With HSE06, we obtain for MnNb2O6 [P42/mnm, #136] (at the lattice parameters of CuNb2O6) a largest spin moment on one atom of 4.348 μB. Calculations on Sr2LuFeO6 [Fm-3m, #225] (under biaxial strain of +2% in the (001) plane) with HSE06 (remark: not the ground state) yield a largest spin moment on one atom of 2.884 μB. With PBEsol, we obtain for Mg3ZnV2O8 [R-3m, #166] (-2.4% [0001] uniaxial strain) a largest spin moment on one atom of 0.959 μB, an energy relative to the unstrained cell of 4.026 meV/atom and a uniaxial stress, positive in tension of -5.042 GPa. With GAM, we obtain for AgNi2IO6 [R3, #146] (under biaxial strain of +1% in the (0001) plane) (remark: not the ground state) a largest spin moment on one atom of 1.550 μB. Calculations on MgMoF6 [P-31c, #163] ((0001) in-plane biaxial strain of +1.6%, no out-of-plane cell relaxation) with r²SCAN yield a largest spin moment on one atom of 1.291 μB, an energy relative to the unstrained cell of 1.349 meV/atom and a mean in-plane stress, positive in tension of 1.016 GPa. Calculations on Cs2RbMnO4 [Imm2, #44] (↑↑ spin arrangement) with HSE06 (remark: doubtful: the run may have ended in a false, metastable or unconverged electronic or spin state) yield a largest spin moment on one atom of 1.779 μB. Calculations on Ba3Tb2O5Cl2 [I4/mmm, #139] (under biaxial strain of +2.4% in the (110) plane) with HSEsol yield a largest spin moment on one atom of 5.861 μB. Calculations on Ba3NiO4 [R-3c] (+1% biaxial strain in the (0001) plane, other dimensions held) with HLE16 yield a largest spin moment on one atom of 1.240 μB. With PBEsol+SOC, we obtain for MgMnO3 [Cmcm] (remark: not the ground state) a largest spin moment on one atom of 2.514 μB and a largest orbital moment on one atom, in size of 0.034 μB. Measurements on MgMnO3 (R-3) find an ordered moment of 2.527 μB (for Mn, 3 K, powder neutron diffraction). Calculations on AgCrP2S6 [P2/c, #13] with HSE03 (remark: not the ground state) yield a largest spin moment on one atom of 3.043 μB. With LDA, we obtain for MgVO3 [Cmcm, #63] (under biaxial strain of +1.6% in the (100) plane) a largest spin moment on one atom of 0.977 μB. Calculations on LuNdO2 [R-3m, #166] (at the lattice parameters of GdNdO2) with HSE06 yield a largest spin moment on one atom of 3.042 μB.